DFT results

ordered Na0.5Li0.5LuO2 [No. 119] by HSE06 → atomic volume 12 A^3/atom
MnCr2WO8 (manganese chromium tungsten oxide) [No. 71] by r²SCAN+U → atomic volume 10 A^3/atom
RbTl3PbS3 [P21/m] by r²SCAN+rVV10 → atomic volume 30 A^3/atom
Er2CuGe4O12 [No. 2] by PBE → atomic volume 14 A^3/atom; vs experiment: volume = 13.07 Å³/atom (diffraction)
Hf4B4Bi3 [P3m1], no spin by r²SCAN+rVV10 → atomic volume 17 A^3/atom
LiNiRuO4 (lithium nickel ruthenium oxide) [No. 5] by r²SCAN+U → atomic volume 10 A^3/atom
wolframite-type ScTaO4 [P2/c] by r²SCAN → atomic volume 12 A^3/atom
Li2TcO3 (lithium technetium oxide) [No. 15] by r²SCAN → atomic volume 9 A^3/atom
Hf3As2Te2 [R-3m] by r²SCAN+rVV10 → atomic volume 25 A^3/atom
Hg3FeF6 (mercury iron fluoride) [No. 155] by r²SCAN+U → atomic volume 18 A^3/atom
NaMn2FeO4 [I-4] by r²SCAN+U → atomic volume 13 A^3/atom
Pb3Pa2O8 (lead protactinium oxide) [No. 123] by r²SCAN → atomic volume 18 A^3/atom
TiRhGe (titanium rhodium germanide) [No. 189] by r²SCAN → atomic volume 15 A^3/atom
CaZn2Si2 (calcium zinc silicide) [No. 139] by r²SCAN → atomic volume 18 A^3/atom
Ho2NiPt7 [I4/mmm] by r²SCAN → atomic volume 16 A^3/atom
NiThS (nickel thorium sulfide) [No. 194] by r²SCAN → atomic volume 18 A^3/atom
LiMg2Cd2P3 (lithium magnesium cadmium phosphide) [No. 11] by PBEsol → atomic volume 21 A^3/atom
SrGeF6 [No. 166] by HSE06 → atomic volume 13 A^3/atom
K2PdCl5 (potassium palladium chloride) [No. 123] by HSEsol → atomic volume 28 A^3/atom
ReNF [No. 14] by r²SCAN → atomic volume 12 A^3/atom
Ni5CuSiAs2 [No. 38] by r²SCAN → atomic volume 12 A^3/atom
Cs2NiCl6 (cesium nickel chloride) [No. 225] by PBE → atomic volume 32 A^3/atom
Ni-Pt-Cd compound Ni2Pt2Cd [No. 139] by r²SCAN → atomic volume 14 A^3/atom
Ba2YOsO6 [Fm-3m] by r²SCAN → atomic volume 15 A^3/atom
CsIn5Te8 (cesium indium telluride) [No. 82] by r²SCAN → atomic volume 48 A^3/atom
Mn-Ni-Al compound Mn2NiAl2 [No. 139] by r²SCAN → atomic volume 13 A^3/atom
ScRuRhSb [F-43m], no spin by r²SCAN → atomic volume 16 A^3/atom
AgWF8 (silver tungsten fluoride) [No. 6] by r²SCAN+U → atomic volume 15 A^3/atom
Li2CoInO4 [P4122] by r²SCAN+U → atomic volume 9 A^3/atom
V-Al compound V4Al [No. 71] by r²SCAN → atomic volume 14 A^3/atom
MgAl2S4 [Pc] by r²SCANh → atomic volume 22 A^3/atom; vs experiment: MgAl2S4 (Pnma): volume = 19.10 Å³/atom (diffraction)
BaZnSiS4 [No. 23] by r²SCAN+rVV10 → atomic volume 25 A^3/atom